DFT results

cobalt(III) oxide (Co$_{2}$O$_{3}$) (space group I$\bar{4}$m2), start: r²SCAN by DFT (r2SCAN) → E$_{g}$ (r2SCAN starting point of G0W0) 0.83 eV
Ba2 Cu1 N3 Zr1 (space group P2$_{1}$/c) by r2SCAN+rVV10 → net magnetic moment μ 0.00 μB per atom
zirconia (ZrO$_{2}$) (space group C2/c) by DFT-r2SCAN → average volume per atom 15.3 A^3/atom [experiment: ZrO2 (P21/c): volume 11.74 Å³/atom (diffraction)]
Ca1 O4 Sn2 (space group Imma) by DFT-r2SCAN → average voltage vs. Li down to 1.5 V 1.88 V, Li storage capacity down to 1.5 V 105 mAh/g, volume change on Li uptake down to 1.5 V 6 %, maximum relative contribution of tin reduction to the capacity 100 %
BiNbSb2Te6 (space group P312) by r2SCAN+rVV10 → D$_{calc}$ 6.84 g/cc, formation energy ΔE$_{cp}$ relative to the most competing phases 37 meV per atom, cohesive energy 3.25 eV atom⁻¹, DOS at E$_{F}$ 0.13 per eV per atom
Mn2 N3 Ti3 (space group I4/mmm) by DFT-r2SCAN → D$_{calc}$ 5.87 g/cc, cohesive energy 5.76 eV atom⁻¹, DOS at E$_{F}$ 0.466 per eV per atom
niobium dioxyfluoride (NbO$_{2}$F) (space group Im$\bar{3}$) by DFT-r2SCAN → D$_{calc}$ 3.04 g/cc, formation energy ΔE$_{cp}$ relative to the most competing phases 55 meV per atom, cohesive energy 6.29 eV atom⁻¹ [experiment: NbO2F (Pm-3m): density 4 g/cm³]
Cr1 Hf1 O7 Ti1 (space group P$\bar{3}$) by r2SCAN+rVV10 → average volume per atom 12.7 A^3/atom